First-principles data

According to PBEsol, cubic MnCo₇ [Fm3̄m, no. 225] ((001) in-plane biaxial strain of +2%) has a density ρ of 9.192 g cm⁻³, a mean nearest-neighbour distance of 2.446 Å, a minimum distance from Mn to its nearest neighbors of 2.446 Å, a d_max from Mn to its first coordination shell of 2.497 Å and an εzz (z normal to the (001) plane) of -2.217 %.
According to r²SCAN, TiB3 [R-3m] has a density ρ of 3.917 g cm⁻³, a mean nearest-neighbour distance of 1.855 Å, a unit cell dimension a of 2.984 Å, a unit-cell parameter c of 26.48 Å and a mean Ti-site bond distance (CN = 10) of 2.352 Å.
At the r²SCAN level, tetragonal LaAu₂ZnIn [P4/nmm, no. 129] shows a density ρ of 10.45 g cm⁻³, a mean nearest-neighbour distance of 2.789 Å, a unit cell dimension a of 4.785 Å, a unit-cell parameter c of 9.902 Å and a mean In-site bond distance (CN = 5) of 2.745 Å.
At the r²SCAN level, orthorhombic TaOsP [Pnma, no. 62] shows a density ρ of 15.64 g cm⁻³, a mean nearest-neighbour distance of 2.444 Å, a unit cell dimension a of 6.338 Å, a lattice constant b of 3.765 Å, a unit-cell parameter c of 7.155 Å and a mean Os-site bond distance (CN = 4) of 2.387 Å.
According to HSE06+D3, triclinic C₁₆H₁₁ISe [P1, no. 1] has a density ρ of 1.930 g cm⁻³, a mean nearest-neighbour distance of 1.208 Å, a unit cell dimension a of 4.135 Å, a lattice constant b of 7.639 Å, a unit-cell parameter c of 11.34 Å and an average distance from the Se site to the atoms in its nearest-neighbour shell of 1.787 Å.
At the r²SCAN level, tetragonal Hf₂VPb [P4/mmm, no. 123] shows a density ρ of 12.70 g cm⁻³, a mean nearest-neighbour distance of 2.933 Å, a unit cell dimension a of 3.522 Å, a unit-cell parameter c of 6.480 Å and a mean Pb-site bond distance (CN = 14) of 3.216 Å.
At the rev-vdW-DF2 level, orthorhombic CaCu₂ZnO₄ [Pmmm, no. 47] shows a density ρ of 4.953 g cm⁻³, a mean nearest-neighbour distance of 2.018 Å, a unit cell dimension a of 3.270 Å, a lattice constant b of 5.497 Å, a unit-cell parameter c of 5.530 Å and a mean Ca-site bond distance (CN = 8) of 2.519 Å.
At the r²SCAN level, cubic V₆CrGe [Pm3̄, no. 200] (+1.2% uniaxial strain parallel to [001]) shows a density ρ of 6.812 g cm⁻³, a mean nearest-neighbour distance of 2.369 Å, a minimum distance from V to its nearest neighbors of 2.268 Å, a d_max from V to its first coordination shell of 2.905 Å and a mean ε_trans of -0.317 %.
According to r²SCAN, orthorhombic Pt₆Cu₂Zn [Fmmm, no. 69] has a density ρ of 17.69 g cm⁻³, a mean nearest-neighbour distance of 2.633 Å, a unit cell dimension a of 3.895 Å, a lattice constant b of 11.25 Å, a unit-cell parameter c of 11.67 Å and a mean Pt-site bond distance (CN = 12) of 2.740 Å.
According to r²SCAN+rVV10, trigonal Ta₂MoSe₂Te₄ [P3m1, no. 156] has a density ρ of 8.027 g cm⁻³, a mean nearest-neighbour distance of 2.714 Å, a unit cell dimension a of 3.557 Å, a unit-cell parameter c of 21.26 Å and a mean Ta-site bond distance (CN = 6) of 2.775 Å.
According to r²SCAN, A15 V3Si [Pm-3n] (+0.5% uniaxial strain along [110]) has a density ρ of 5.848 g cm⁻³, a mean nearest-neighbour distance of 2.400 Å, a minimum distance from Si to its nearest neighbors of 2.614 Å, a d_max from Si to its first coordination shell of 2.622 Å and a mean ε_trans of -0.207 %. In experiments on unstrained V3Si (A15, Pm-3n), the density is 5.76 g/cm³ (calculated from X-ray cell).
At the PBEsol level, MnRu4CuGa2 [P4/mmm] shows a density ρ of 10.62 g cm⁻³, a mean nearest-neighbour distance of 2.558 Å, a unit cell dimension a of 4.186 Å, a unit-cell parameter c of 5.905 Å and a mean Ru-site bond distance (CN = 8) of 2.562 Å.
At the PBEsol level, rhombohedral LaScAl₂O₆ [R32, no. 155] shows a density ρ of 5.436 g cm⁻³, a mean nearest-neighbour distance of 1.958 Å, a unit cell dimension a of 5.247 Å, a unit-cell parameter c of 12.83 Å and a mean Sc-site bond distance (CN = 3) of 2.097 Å.
According to r²SCAN+D3(BJ), triclinic CuS₂C₂O₆Cl₆ [P1̄, no. 2] has a density ρ of 2.744 g cm⁻³, a mean nearest-neighbour distance of 1.623 Å, a unit cell dimension a of 5.262 Å, a lattice constant b of 5.466 Å, a unit-cell parameter c of 11.30 Å and an average distance from the Cl site to the atoms in its nearest-neighbour shell of 1.747 Å.
At the rev-vdW-DF2 level, trigonal Hf₄TaS₉Te [P3m1, no. 156] shows a density ρ of 6.580 g cm⁻³, a mean nearest-neighbour distance of 2.551 Å, a unit cell dimension a of 3.584 Å, a unit-cell parameter c of 29.74 Å and a mean Ta-site bond distance (CN = 6) of 2.520 Å.
According to PBEsol, monoclinic Sr₂CdGeN [P2₁/m, no. 11] has a density ρ of 5.130 g cm⁻³, a mean nearest-neighbour distance of 2.414 Å, a unit cell dimension a of 7.527 Å, a lattice constant b of 3.787 Å, a unit-cell parameter c of 8.948 Å and a lattice angle β of the conventional cell of 108.2 degrees.
According to PBEsol, rhombohedral TiIrO₃ [R3̄m, no. 166] has a density ρ of 8.721 g cm⁻³, a mean nearest-neighbour distance of 2.043 Å, a unit cell dimension a of 4.776 Å and a mean Ir-site bond distance (CN = 6) of 1.957 Å.
According to r²SCAN, monoclinic tin dioxide [C2/m, no. 12] has a density ρ of 6.532 g cm⁻³, a mean nearest-neighbour distance of 2.056 Å, a unit cell dimension a of 14.88 Å, a lattice constant b of 3.197 Å, a unit-cell parameter c of 4.841 Å and a lattice angle β of the conventional cell of 93.26 degrees. In experiments on SnO2 (P42/mnm), the density is 7 g/cm³ (288 to 298 K).
According to r²SCAN, rhombohedral Nb₅Cr₂ [R3̄m, no. 166] has a density ρ of 8.389 g cm⁻³, a mean nearest-neighbour distance of 2.647 Å, a unit cell dimension a of 4.492 Å, a unit-cell parameter c of 19.32 Å and a mean Cr-site bond distance (CN = 8) of 2.708 Å.
According to PBEsol, tetragonal TiNbCd₈ [P4/m, no. 83] has a density ρ of 8.750 g cm⁻³, a mean nearest-neighbour distance of 2.981 Å, a unit cell dimension a of 6.747 Å, a unit-cell parameter c of 4.336 Å and a mean Cd-site bond distance (CN = 12) of 3.035 Å.
At the r²SCAN level, tetragonal MgTl₂HfTe₄ [P4₂/mcm, no. 132] shows a density ρ of 7.085 g cm⁻³, a mean nearest-neighbour distance of 3.008 Å, a unit cell dimension a of 8.484 Å and a unit-cell parameter c of 7.307 Å.
At the r²SCAN level, Sr2IrCd2 [C2/m] shows a density ρ of 6.909 g cm⁻³, a mean nearest-neighbour distance of 2.902 Å, a unit cell dimension a of 11.56 Å, a lattice constant b of 4.401 Å, a unit-cell parameter c of 12.06 Å and a lattice angle β of the conventional cell of 111.9 degrees.
According to r²SCAN+D3(BJ), CuNbS3 [P21/m] has a density ρ of 5.100 g cm⁻³, a mean nearest-neighbour distance of 2.314 Å, a unit cell dimension a of 7.075 Å, a lattice constant b of 3.392 Å, a unit-cell parameter c of 7.528 Å and a lattice angle β of the conventional cell of 114.4 degrees.
According to r²SCAN, orthorhombic ZrPt₆Ag [Amm2, no. 38] has a density ρ of 17.77 g cm⁻³, a mean nearest-neighbour distance of 2.799 Å, a unit cell dimension a of 7.975 Å, a lattice constant b of 5.669 Å and a unit-cell parameter c of 16.99 Å.
At the r²SCAN level, tetragonal ZrNbPt₂Pd₄ [P4/mmm, no. 123] shows a density ρ of 13.14 g cm⁻³, a mean nearest-neighbour distance of 2.773 Å, a unit cell dimension a of 5.583 Å, a unit-cell parameter c of 4.055 Å and a mean Nb-site bond distance (CN = 12) of 2.805 Å.
According to r²SCAN, monoclinic BiHf₅N₄ [C2/m, no. 12] has a density ρ of 12.06 g cm⁻³, a mean nearest-neighbour distance of 2.215 Å, a unit cell dimension a of 16.66 Å, a lattice constant b of 3.156 Å, a unit-cell parameter c of 6.175 Å and a lattice angle β of the conventional cell of 101.0 degrees.
At the HSE06+D3 level, triclinic C₄H₉NO₂Te [P1̄, no. 2] shows a density ρ of 2.298 g cm⁻³, a mean nearest-neighbour distance of 1.175 Å, a unit cell dimension a of 5.219 Å, a lattice constant b of 5.491 Å, a unit-cell parameter c of 12.53 Å and an average distance from the Te site to the atoms in its nearest-neighbour shell of 1.662 Å.
At the r²SCAN level, monoclinic ZnAl₂SnN₄ [Pm, no. 6] shows a density ρ of 5.118 g cm⁻³, a mean nearest-neighbour distance of 1.918 Å, a unit cell dimension a of 5.283 Å, a lattice constant b of 3.237 Å, a unit-cell parameter c of 5.579 Å and a lattice angle β of the conventional cell of 90.01 degrees.
According to PBEsol, triclinic PbCd₃Se₂S₂ [P1, no. 1] (68% unlike-species pairs, P1 ordering) has a density ρ of 5.939 g cm⁻³, a mean nearest-neighbour distance of 2.575 Å, a unit cell dimension a of 7.977 Å, a lattice constant b of 8.239 Å and a unit-cell parameter c of 8.351 Å.
At the PBEsol level, tetragonal TiAg [I4₁/amd, no. 141] shows a density ρ of 7.793 g cm⁻³, a mean nearest-neighbour distance of 2.847 Å, a unit cell dimension a of 4.095 Å, a unit-cell parameter c of 7.914 Å and a shortest interatomic distance involving Ag of 2.847 Å.
According to r²SCAN, rhombohedral SbTlF₆ [R3̄, no. 148] has a density ρ of 5.129 g cm⁻³, a mean nearest-neighbour distance of 2.015 Å, a unit-cell parameter c of 15.88 Å and a mean Sb-site bond distance (CN = 6) of 1.898 Å. When it is measured, c = 7.95 Å (powder X-ray diffraction).
According to PBEsol, hexagonal Ti₂ZrC [P6₃/mmc, no. 194] has a density ρ of 5.453 g cm⁻³, a mean nearest-neighbour distance of 2.333 Å, a unit cell dimension a of 3.033 Å, a unit-cell parameter c of 15.21 Å and a mean Zr-site bond distance (CN = 12) of 3.102 Å.